Calculated properties

hexagonal HfZr2NbN4 in P-6m2 by r²SCAN -> elastic stiffness coefficient c33 552.4 GPa, elastic stiffness coefficient c44 125.6 GPa, ν_VRH 0.258, polycrystalline longitudinal sound velocity 7.341 km/s, shear sound speed (polycrystalline) 4.194 km/s, Debye temperature from elastic wave velocities 613.6 K
tetragonal GaBAs2 in P-4m2, -1.2% equibiaxial strain in (001) by GGA-PBEsol -> elastic stiffness coefficient c33 194.5 GPa, elastic stiffness coefficient c44 80.85 GPa, E(ε) − E(0) 3.366 meV per atom, average in-plane stress (σ_xx + σ_yy)/2 (tensile > 0) -2.316 GPa, ν_VRH 0.230, polycrystalline longitudinal sound velocity 5.976 km/s
aluminum nitride, at a pressure of 2 GPa by GGA-PBEsol -> elastic stiffness coefficient c33 363.3 GPa, elastic stiffness coefficient c44 112.6 GPa, ν_VRH 0.259, polycrystalline longitudinal sound velocity 10.60 km/s, shear sound speed (polycrystalline) 6.051 km/s, Debye temperature from elastic wave velocities 918.7 K [lab value: AlN (P63mc) at ambient pressure: longitudinal speed of sound 10.45 km/s (ceramic, sintered, 4-6 um grains, 1-2% voids); AlN (hexagonal, P63mc) at ambient pressure: Poisson's ratio 0.25 (ceramic); AlN (wurtzite, P63mc) at ambient pressure: C33 395 GPa, C44 120 GPa (300 K), transverse speed of sound 6.333 km/s, Debye temperature 1150 K]
wurtzite zinc sulfide in P63mc by GGA-PBEsol -> elastic stiffness coefficient c33 150.7 GPa, elastic stiffness coefficient c44 28.33 GPa, ν_VRH 0.313, polycrystalline longitudinal sound velocity 5.430 km/s, shear sound speed (polycrystalline) 2.833 km/s, Debye temperature from elastic wave velocities 352.6 K [lab value: C33 138 GPa (single crystal, ultrasonic), C44 28.6 GPa, Poisson's ratio 0.31 (single crystal); ZnS (F-43m): transverse speed of sound 2.78 km/s (from the shear modulus and density), Debye temperature 339 K (calorimetric, low-temperature heat capacity); ZnS (sphalerite, F-43m): longitudinal speed of sound 5.38 km/s (isotropic polycrystalline average)]